First-principles data

| crystal | symmetry | system | theory | remark | static dielectric constant | lab value |
|---|---|---|---|---|---|---|
| SrN$_3$Br | P2$_1$/m, No. 11 | - | DFT-r2SCAN | - | 8.7 | - |
| Cs$_3$FCl$_2$ | P-3m1, No. 164 | - | DFT-PBEsol | - | 7.6 | - |
| BeCu$_2$Br$_2$Cl$_2$ | Fmm2, No. 42 | - | DFT-PBEsol | - | 5.9 | - |
| NaAuPbTe$_2$ | P2/c, No. 13 | - | DFT-r2SCAN | - | 19.6 | - |
| chalcopyrite ZnSiP2 | I-42d | - | DFT-r2SCAN | - | 11.2 | static permittivity = 11.52 (average over crystal directions) |
| ScGaZnO$_4$ | R3m, No. 160 | (0001) biaxial strain, ε = +0.75% | DFT-r2SCAN | - | 14.9 | - |
| Y$_2$CN$_2$O$_2$ | P-3m1, No. 164 | sheared by +4.5% between the [11-20] and [1-100] axes | DFT-PBEsol | - | 11.5 | - |
| Ba$_2$ZrPtO$_6$ | Fm-3m, No. 225 | - | DFT-PBEsol | - | 20.2 | - |
| AgGaCl$_3$Br | P1, No. 1 | - | DFT-r2SCAN | - | 5.2 | - |
| M'-type yttrium tantalate | - | (010) biaxial strain, ε = -1.5% | DFT-PBEsol | - | 15.8 | - |
| K3LuBrCl5 | P1 | - | DFT-PBEsol | - | 6.5 | - |
| ScInS$_3$ | R3c, No. 161 | lattice fixed to that of ScBiS$_3$ | DFT-PBEsol | - | 29.1 | - |
| Sr$_2$AuP | Fm-3m, No. 225 | - | SOGGA11 | doubtful | 44.2 | - |
| stannous chloride (SnCl$_2$) | P2$_1$/m, No. 11 | - | DFT-PBEsol | - | 29.7 | - |
| α-quartz germania | P3$_1$21, No. 152 | (0001) biaxial strain, ε = +3% | DFT (LDA) | - | 6.5 | unstrained GeO2 (P42/mnm): static permittivity = 14.5 (single crystal, in the basal plane, infrared reflectance) |
| CsRbMgCdP2 | Pmm2 | - | DFT-r2SCAN | - | 11.9 | - |
| K$_2$RbBiF$_6$ | R3, No. 146 | - | DFT-PBEsol | - | 6.3 | - |
| cadmium orthosilicate (Cd$_2$SiO$_4$) | I-42m, No. 121 | - | r2SCAN+D3(BJ)-ATM | - | 7.2 | - |
| 2H-silver aluminate | - | (11-20) biaxial strain, ε = -0.75% | r2SCAN+D3(BJ) | - | 10.0 | - |
| KNbS$_2$ | P-6m2, No. 187 | - | DFT-PBEsol | - | 11.9 | - |
| ordered SrSe$_{0.25}$Te$_{0.75}$ | Cmmm, No. 65 | - | DFT-PBEsol | - | 11.9 | - |
| ordered Mg$_{0.25}$Cd$_{0.75}$S$_{0.75}$Se$_{0.25}$ | P3m1, No. 156 | at 1 GPa | DFT-PBEsol | doubtful | 8.9 | - |
| MgCu$_2$SiSe$_4$ | Pmn2$_1$, No. 31 | uniaxially strained by +2.4% along [010] | DFT-PBEsol | doubtful | 10.4 | - |
| ordered Sr$_{0.5}$Ca$_{0.5}$O | R-3m, No. 166 | - | DFT-PBEsol | - | 17.6 | - |
| Cd$_2$PbS$_2$Se | P1, No. 1 | - | DFT-PBEsol | doubtful | 50.2 | - |
| RaPH | R3m, No. 160 | - | DFT-PBEsol | doubtful | 16.0 | - |
| LiHg$_2$AlSe$_4$ | I-4, No. 82 | - | r2SCAN+D3(BJ) | - | 13.8 | - |
| Y2SiMoO8 | I-4 | - | DFT-PBEsol | - | 17.0 | - |
| SrAsPN4 | Cc | - | DFT-PBEsol | - | 11.4 | - |
| ordered Cd$_{0.75}$Mg$_{0.25}$S$_{0.75}$Te$_{0.25}$ | R3m, No. 160 | - | DFT-PBEsol | doubtful | 9.7 | - |
| In$_2$TiF$_6$ | C2/m, No. 12 | sheared by +1.5% between the [001] and [010] axes | DFT-r2SCAN | doubtful: it relaxed to a cell whose proportions differ from the given one's by over 8% | 25.9 | - |
| ordered YCuTe$_{1.5}$S$_{0.5}$ | Cm, No. 8 | - | DFT-r2SCAN | doubtful | 17.3 | - |